In experiments on C12H12N2Te2 (P-1) at ambient pressure, the volume is 11.63 Å³/atom (93 K, diffraction). Calculations on C12H12N2Te2 in P-1 (at 2 GPa) with r2SCAN+D3(BJ) (remark: doubtful: the cell isn't fully relaxed) yield a cell volume per atom of 10.0 Å³ per atom.
Calculations on monoclinic HgInAs in C2/m, no. 12 (lattice fixed to that of HgInSb) with PBEsol yield an average nearest-neighbor distance of 2.828 Å and a ⟨d⟩ from the As site to its 8 NNs of 3.089 Å.
Calculations on InB6As3Sb4 in R3m with r2SCAN yield a cell volume per atom of 18.5 Å³ per atom.
Calculations on orthorhombic Cs2MnF4 in Fmmm, no. 69 with PBEsol yield a computed Eg of 2.41 eV.
Calculations on Ba2AgAl in R3m with HSE06 yield a formation enthalpy of -0.21 eV atom⁻¹.
With PBEsol, we obtain for Ba2Fe2OSe2Br2 in I4/mmm (remark: doubtful: the cell is unstable against strain in DFT) an elastic stiffness c11 of 72.37 GPa, an elastic stiffness c12 of 77.66 GPa, an elastic stiffness c13 of 34.59 GPa, an elastic stiffness c33 of 89.42 GPa and an elastic stiffness c44 of 27.76 GPa.
Calculations on D019 Fe3Ge with WC yield a computed Eg of 0.00 eV.
When C7H5Br2NO2 (P-1) is measured, a = 4.259, b = 8.674, c = 12.083 Å (single crystal, 293 K, single-crystal X-ray diffraction, on the paper's own axes). With r2SCAN+D3(BJ), we obtain for triclinic C7H5Br2NO2 in P-1, no. 2 (-3% [001] uniaxial strain) an a-axis lattice constant of 4.420 Å, a cell parameter along the b axis of 8.677 Å, a cell length c of 11.35 Å, a ρ_calc of 2.405 g/cm^3, an average nearest-neighbor distance of 1.238 Å and a shortest Br–neighbor distance in the first coordination shell of 1.892 Å.
With r2SCAN+D3(BJ)-ATM, we obtain for tetragonal YCu2Sn2 in P4/nmm, no. 129 (biaxially strained by -1% in the (001) plane) a cell volume per atom of 19.8 Å³ per atom.
With SevenNet-0 (machine-learned potential), we obtain for La2SnO in P4/nmm a formation enthalpy of -1.94 eV atom⁻¹.
Calculations on monoclinic BAl3As2P2 in Pm, no. 6 with GFN1-xTB (tight binding) yield a cell volume per atom of 19.0 Å³ per atom.
With r2SCAN, we obtain for CdPb2Sn3Te5Se in Cm a formation enthalpy of -0.38 eV atom⁻¹.
Calculations on rhombohedral Ag3ZrF7 in R3m, no. 160 with LDA (remark: doubtful: it includes the strain energy of another functional's geometry) yield a formation enthalpy of -2.35 eV atom⁻¹.
With r2SCAN, we obtain for monoclinic NiTlSe in C2/m, no. 12 an electronic density of states near the Fermi level (within about 0.2 eV) of 0.277 states/eV per atom.
With mBJ, we obtain for trigonal K2BaMnV2O8 in P-3m1, no. 164 (biaxially strained by -1% in the (11-20) plane) a max. atomic spin moment ms of 4.449 μ_B.
With PBEsol+DMFT, we obtain for cubic CrAl in Pm-3m, no. 221 (remark: not the ground state) a largest local d moment surviving at long times in the paramagnet of 2.804 μ_B and a max. instantaneous d moment of 3.216 μ_B.